DFT results

GGA-PBEsol gives a Nb-for-W substitution in tetragonal tungsten disilicide (-0.5% (001) epitaxial strain, dopant fraction 1/9) a ΔE_sub of -0.44 eV. GGA-PBE gives Ni₂InSn (110) in #225 (film thickness 6.7 Å) a mean nearest-neighbour (NN) spacing of 2.684 Å, a film thickness t from the outermost nuclear positions of 4.974 Å and a shortest nearest-neighbor distance of 2.606 Å. GGA-PBE gives Al₃B₂P₂As₃ in #160 a ΔEf of -0.19 eV per atom. In experiments on unstrained Sb2SeTe2 (tetradymite type, R-3m), a = 4.188, c = 29.937 Å. PBE+D3(BJ) predicts that tetradymite-type Sb₂SeTe₂ ((0001) biaxial strain ε∥ = -0.8%, ordered-cell indexing) has an a-axis lattice constant of 4.153 Å and a c-axis lattice parameter of 29.54 Å. optB88-vdW gives PtSSe in #11 a ΔEf of -0.44 eV per atom. GGA-PBE predicts that a La-for-Sr substitution in strontium digermanide in #164 (1-in-9 replacement) has a ΔE_sub of -0.18 eV. GGA-PBE gives SnSi₅ in #156 an a-axis lattice constant of 4.005 Å and a c-axis lattice parameter of 9.834 Å. B3LYP predicts that Cs₂SnI₄Cl₂ in #139 has a theoretical energy band gap of 1.76 eV. Experimentally, Ga2O3 (C2/m) has a volume of 10.44 Å³/atom (273 K, diffraction). PET-OMat-S (machine-learned potential) gives α-gallium oxide in #167 an average volume per atom of 10.1 A^3/atom. GGA-PBE predicts that In₃Al₂P₃As₂ (010) in #8 (film thickness 6.1 Å) (remark: doubtful: it includes the strain energy of another functional's geometry) has a surface energy σ of 0.68 J/m2. LDA gives a nanosheet of MoReS₄ in #6 (1-layer slab) a workfunction of 4.76 eV. GGA-PBE gives an Al-for-Si substitution (site 1 of 2) in HfZrSi₂O₈ in #119 (1-in-6 replacement) (remark: doubtful: the moment doesn't fit the electron count, so bands are partly filled on this k-mesh) a total magnetic moment per cell of 0.762 Bohr magnetons and a maximum spin magnetic moment on a single atom of 0.080 Bohr magnetons. revPBE predicts that a neutral interstitial Cu atom in silicon carbide in #186 (Si-rich chemical potentials, 32 atoms per supercell, biaxial ε∥ = +3.6% in (0001)) (remark: doubtful: it includes the strain energy of another functional's geometry) has a formation energy E_f of 5.59 eV. LDA gives CrMo₃C₂N₂ (11-20) in #164 (film thickness 7.1 Å) (remark: doubtful) a DOS within ~0.2 eV of EF of 0.656 states/eV per atom. GGA-PBEsol predicts that Ca₄PSbO (100) in #107 (film thickness 4.5 Å) has a theoretical energy band gap of 0.98 eV. r²SCAN predicts that AlB₂P₃ in #119 has an average volume per atom of 14.3 A^3/atom. rev-vdW-DF2 gives Mo substituting for Re in ReRu3 in P63/mmc (1 in 6) a DOS within ~0.4 eV of EF of 0.757 states/eV per atom. HSE predicts that Ba₂CoO₄ in #62 (remark: not the ground state; doubtful) has a theoretical max. energy gap near EF of 2.793 eV. r²SCAN+rVV10 gives a Hg-for-Na substitution in Na₂Be₂O₃ in #14 (1-in-8 replacement) (remark: doubtful: it includes the strain energy of another functional's geometry) a ΔE_sub of 4.69 eV. PBE+D3(BJ) predicts that a sheet of CuSnO2 in P4mm (4 layers) (remark: doubtful) has a DOS within ~0.2 eV of EF of 0.383 states/eV per atom. PW91 gives a nanosheet of indium monotelluride in #194 (1-layer slab) a VBM depth below vacuum of 5.48 eV. r²SCAN+rVV10 gives InGa₃Sb₃As in #38 an average volume per atom of 28.5 A^3/atom. r²SCAN gives Cu substituting for Zn in Mg3ZnO4 in C2/m (1 in 4) a ΔE_sub of 2.10 eV. r²SCAN+rVV10 gives the neutral Ge vacancy (site 5 of 8) in Ge₈S₂Se₃Te₃ in #6 (32-atom host supercell, chemical potentials taken from the elemental phases) (remark: doubtful: it includes the strain energy of another functional's geometry) a formation energy E_f of 1.44 eV. MACE-MPA-0 (machine-learned potential) predicts that MgZn₅O₆ in #157 has a bulk modulus of 129 GPa. GGA-PBEsol predicts that the (100) surface of SrPd2Ge2 in I4/mmm (8.7 Å film) has a surface energy σ of 1.04 J/m2. PBE+D3 predicts that a nanosheet of Al₂PbGeI₂ in #156 (2-layer-thick film) has a DOS within ~0.2 eV of EF of 0.348 states/eV per atom. PW91 gives HfSiC₂ (11-20) in #156 (film thickness 5.0 Å) a VBM depth below vacuum of 3.67 eV. GGA-PBEsol predicts that a N-for-O substitution (next to 3 In and 1 Zn) in CdZnIn₄O₈ in #119 (1-in-16 replacement) has a ΔE_sub of 4.68 eV. GGA-PBE gives the neutral O vacancy (site 7 of 8) in ordered Zr₀.₂₅Ti₀.₇₅O₂ in #6 (24-atom host supercell, chemical potentials taken from the elemental phases) a formation energy E_f of 5.85 eV. LDA gives Heusler Co₂MnSi (110) (film thickness 5.9 Å) a magnetic moment of 1.07 μB per atom. PET-OMat-S (machine-learned potential) gives PtAu in #123 an average volume per atom of 16.7 A^3/atom.